Q: What does WC give for CuAl (Cmme) (lattice fixed to that of AgAl) (remark: doubtful)?
A: The DOS within ~0.2 eV of E_F is 0.348 states/eV per atom.

Q: What does GGA-PBEsol give for hcp Rh (P63/mmc)?
A: The DOS within ~0.2 eV of E_F is 1.631 states/eV per atom, the direction-averaged ω_p is 8.470 eV, the ab-plane unscreened plasma frequency is 7.930 eV, the unscreened plasma frequency along c is 9.457 eV, the directionally averaged resistivity–mean free path product is 3.665 10⁻¹⁶ Ω m² and the basal-plane ρλ is 4.513 10⁻¹⁶ Ω m².
When Rh (Fm-3m) is measured, the plasma energy is 5.19 eV (from infrared Drude fit, optical), the plasma energy is 4.16 eV (from infrared Drude fit, optical) and the product of resistivity and mean free path is 4.5 10⁻¹⁶ Ω m² (film, by Fuchs' model, Fuchs-Sondheimer fit of resistivity against thickness).

Q: What does r2SCAN meta-GGA give for Hf3Sn (Pm-3m) (remark: doubtful)?
A: The DOS within ~0.2 eV of E_F is 0.752 states/eV per atom.

Q: What does r2SCAN+rVV10 give for TaNbSi2C4 (P3m1) (-1.5% (10-10) biaxial strain)?
A: The DOS within ~0.2 eV of E_F is 0.330 states/eV per atom.